Crystal & Space group & System & Functional & Remark & Result & lab value \\
\hline
AlCu$_2$ScO$_4$ & P-3m1 & V$_{O}$ (q = 0) (next to 3 Al and 1 Cu), supercell of 32 atoms & HSE06 & - & calculated widest band gap in the vicinity of the Fermi level 2.829 eV; calculated ε(lowest unoccupied) − ε(highest occupied) 2.829 eV & - \\
NbTaSc$_2$O$_8$ & Immm & - & GGA-PBE & doubtful: it includes the strain energy of another functional's geometry & ΔE$_f$ -3.1 eV atom⁻¹ & - \\
In$_2$Hg & - & (100) slab, approximately 9 Å thick & vdW-DF-cx & doubtful & D(E) averaged from about 0.2 eV below to about 0.2 eV above E$_F$ 0.456 states/eV per atom & - \\
ZnMg$_2$CdO$_4$ & Pm & Cd$_{i}$ (q = 0), 32-site supercell, all Δμ = 0 relative to the elemental phases & SevenNet-l3i5 (machine-learned potential) & - & defect formation energy 3.2 eV & - \\
ZnHgCd$_2$Te$_4$ & I-4 & Hg$_{Cd}$ (q = 0) (site 1 of 2), supercell of 40 atoms & GGA-PBE & - & calculated ε(lowest unoccupied) − ε(highest occupied) 0.192 eV & - \\
TiZrHfSe$_6$ & P3m1 & Nb$_{Hf}$, 1 of 4 replaced & optB88-vdW & doubtful: it includes the strain energy of another functional's geometry & energy of substitution 2.1 eV & - \\
PtSTe & P3m1 & (11-20) slab, 3.8 Å thick layer & LDA & - & ionization energy 4.8 eV & - \\
InAl$_3$ & I4/mmm & V$_{Al}$ (q = 0) (site 1 of 2), In-rich environment, 36 atoms per supercell & r²SCAN & - & defect formation energy 0.2 eV & - \\
TaCrO$_4$ & I4$_1$md & (110) slab, 4.6 Å thick layer & HSE06 & - & electron affinity 4.2 eV & - \\
HgZnCd$_6$Se$_8$ & P1 & - & PW91 & doubtful: it includes the strain energy of another functional's geometry & enthalpy of mixing ΔH$_{mix}$ from the Pc end members Cd$_3$ZnSe$_4$ and Cd$_3$HgSe$_4$ -0.319 meV atom⁻¹ & - \\
SnCu$_2$S$_3$ & Cc & - & PW91 & doubtful: it includes the strain energy of another functional's geometry & ΔE$_f$ -0.3 eV atom⁻¹ & formation enthalpy -264 kJ/mol (from its formation enthalpy from sulphides) \\
SiPb & P6$_3$mc & (11-20) slab, 4.4 Å thick layer & LDA & - & ionization energy 4.9 eV & - \\
Al$_2$GaAsSb$_2$ & P3m1 & - & r²SCAN & doubtful: it includes the strain energy of another functional's geometry & ΔE$_f$ -0.3 eV atom⁻¹ & - \\
ZrSiO4 & I41/amd & (110) surface, 9.4 Å film & PBE0@PBE & - & calculated smallest direct gap 7.161 eV & - \\
In3GaPAs3 & R3m & neutral In-on-P antisite, 32-atom cell & GGA-PBE & - & mean outward NN displacement Δr around the defect 0.163 angstrom; maximum atomic displacement in the host lattice 0.180 angstrom & - \\
PbSnS2 & P-1 & neutral S vacancy (next to 4 Pb and 2 Sn), 32-atom cell, from the pure elements & LDA & doubtful: it includes the strain energy of another functional's geometry & defect formation energy 2.4 eV & - \\